DFT results

PBEsol predicts that niobium (Nb) has a volume per atom of 17 Å^3/atom. Measurements on it find a volume of 17.98 Å³/atom (diffraction).
SevenNet-0 (machine-learned potential) gives rock-salt magnesium sulfide in Fm-3m, #225 (-3% uniaxial strain along [110]) a volume per atom of 18 Å^3/atom. Experiment gives unstrained MgS (Fm-3m) a volume of 17.61 Å³/atom (diffraction).
r2SCAN predicts that HfVNbN3 in I4mm, #107 (remark: not the ground state; doubtful) has a volume per atom of 11 Å^3/atom.
PET-OMat-S (machine-learned potential) gives lanthanum chloride (LaCl3) in Fm-3m, #225 a volume per atom of 23 Å^3/atom.
PET-OMat-S (machine-learned potential) predicts that 6H-silicon carbide in P63mc, #186 (-1.5% uniaxial strain along [0001]) has a volume per atom of 10 Å^3/atom. Experimentally, unstrained SiC (6-layer polytype, P63mc) has a volume of 10.36 Å³/atom (diffraction).
r2SCAN+D3(BJ) gives B2NP in Cm, #8 (-0.75% uniaxial strain along [010]) a volume per atom of 10 Å^3/atom.
PBEsol predicts that strontium subnitride (Sr2N) in R-3m, #166 has a volume per atom of 29 Å^3/atom.
MEAM (force field) predicts that iridium (Ir) (+1.5% biaxial strain in the (001) plane) has a volume per atom of 14 Å^3/atom. In experiments on unstrained Ir (Fm-3m), the volume is 14.15 Å³/atom (diffraction).